crystal & space group & case & theory & remark & result & experiment \\
\hline
Ca2Ti2O5 & Pmmm & - & MACE-MPA-0 (machine-learned potential) & - & energy of formation -3.00 eV/atom & - \\
In2AlSe4 & P-421m & - & MS-PBEl & - & volume 30.1 Å³/atom & - \\
Pb5Sn2Se7 & Immm & Immm chemical order, 48% hetero-pairs & PBEsol & - & energy of formation -0.51 eV/atom & - \\
SnPtS2Se2 & Pm & - & MACE-MPA-0+D3(BJ) (machine-learned potential) & doubtful: it relaxed to a cell whose proportions differ from the given one's by over 8% & shear modulus (Hill average) 21.07 GPa; Young's modulus (Hill average) 54.61 GPa; Poisson's ratio (Hill average) 0.296 & - \\
beta-quartz-type aluminum orthophosphate & - & - & TASK & doubtful & hole mass (harmonic mean over directions) 3.679 m_e & - \\
zirconium titanate & P-42_1m & uniaxial [001] strain of +2%, laterally clamped & RS-DDH & - & theoretical band gap 3.80 eV & unstrained ZrTiO4 (alloy, Pbcn): band gap = 3.65 eV (diffuse reflectance at room temperature) \\
InCu2SnBi & C2/m & on the lattice of InAu2SnBi & HSE06 & - & theoretical band gap 0.00 eV & - \\
TaVSi3C5 & P3m1 & - & PET-OMat-S (machine-learned potential) & - & elastic constant C44 26.59 GPa; Poisson's ratio (Hill average) 0.345 & - \\